Calculated properties

Crystal & Symmetry & Case & measured & Method & Remark & Result \\
\hline
Cs2BaEuI6 & R3, #146 & - & - & DFT (PBE) & - & density 3.74 g/cm³; energy above competing phases 8 meV/atom; cohesive energy 2.98 eV/atom \\
In2Po2Te & Cc, #9 & - & - & r2SCAN+rVV10 & - & volume 38 Å³/atom \\
K3Na12I5F10 & P4/mmm, #123 & - & - & r2SCAN meta-GGA & - & formation energy -2.5 eV/atom \\
Rb2MnCoH6 & I4/mmm, #139 & - & - & r2SCAN meta-GGA & - & formation energy 0.0 eV/atom \\
ZnHfF6 & P4_2/m, #84 & - & - & r2SCAN meta-GGA & - & formation energy -3.5 eV/atom \\
NaAuS & Fddd, #70 & - & - & r2SCAN+rVV10 & - & formation energy -0.7 eV/atom \\
CaFe2F6 & Fddd, #70 & - & - & r2SCAN+U & the magnetic order is undecided & largest atomic moment 3.44 μB; magnetisation 0.00 T; lead of parallel spins over the best other order 0.0 meV per magnetic atom \\
LaBi(BO3)2 & P2_1/m, #11 & - & - & DFT (PBE) & - & volume 12 Å³/atom \\
Mn3Sb2As & P6_3/mmc, #194 & - & - & r2SCAN meta-GGA & - & magnetic moment 1.9 μB/atom \\
hexagonal La2O2S & P-3m1, #164 & - & - & r2SCAN+rVV10 & - & share of O p in the valence edge 18 % \\
NaPS3 & P2_1, #4 & - & - & r2SCAN meta-GGA & - & volume 24 Å³/atom \\
RbBaPdS7 & Cm & - & - & r2SCAN+rVV10 & - & formation energy -0.8 eV/atom \\
Li5EuPbSn & P4/mmm, #123 & - & - & r2SCAN meta-GGA & - & density 5.15 g/cm³; energy above competing phases 2 meV/atom; cohesive energy 2.49 eV/atom; states at Fermi level 0.39 per eV per atom \\
BaCoN & Pnma, #62 & double counting: fixed, kelvin: 600 & - & PBEsol+DMFT at 600 K with a fixed double counting & - & magnetic ions' share of the states at the poorer edge of the gap by DMFT, taken as 0 if there is no gap or a wide band sets it 0.0 % \\
MoO2 & Pnma, #62 & - & MoO2 (P21/c): volume = 10.96 Å³/atom (diffraction) & r2SCAN+U & - & volume 13 Å³/atom \\
Cu2AlBS4 & I-4, #82 & - & - & HSE06 hybrid DFT & - & volume 16 Å³/atom \\